cubic Ni (Fm-3m) by DFT (PBE) -> volume 11 Å³ per atom; vs experiment: volume 10.94 Å³/atom (293 K, diffraction)
cubic ordered Ti0.5Hf0.5O2 (F-43m), (001)-plane biaxial strain: -0.5% by PET-MAD-S 1.6 (machine-learned potential) -> volume 27 Å³ per atom
Co4Hf4Si7 (I4/mmm) by SevenNet-0 (machine-learned potential) -> volume 14 Å³ per atom
PtCuTe2 (P4/mmm) by PET-OMat-S (machine-learned potential) -> volume 21 Å³ per atom